Computed values

crystal; space group; functional; computed band gap [eV]; experiment
1T-HfS₂; -; LDA (VWN); 0.87; band gap 1.99 eV (1T, CdI2-type, 300 K, optical absorption)
NbWSSe₃; P3m1; r2SCAN; 0.00; -
Nb3V2Cr; Cmmm; optB88-vdW; 0.00; -
Ca2SnGeS4; P2/m; r2SCAN; 1.45; -